DFT results

At the GFN1-xTB (tight binding) level, Cu3Br2I [I4/mmm] shows a cell volume per atom of 21.5 Å³/atom.

At the PBEsol level, Al$_{2}$LaPbO$_{6}$ [R32] shows a cell volume per atom of 10.8 Å³/atom.

At the r2SCAN level, WO3 [Pm-3m] shows a cell volume per atom of 13.7 Å³/atom. Measurements on WO3 (P21/c) find a volume of 13.24 Å³/atom (diffraction).

At the SevenNet-0 (machine-learned potential) level, Mg10ZnPb [P-62m] shows a cell volume per atom of 22.7 Å³/atom.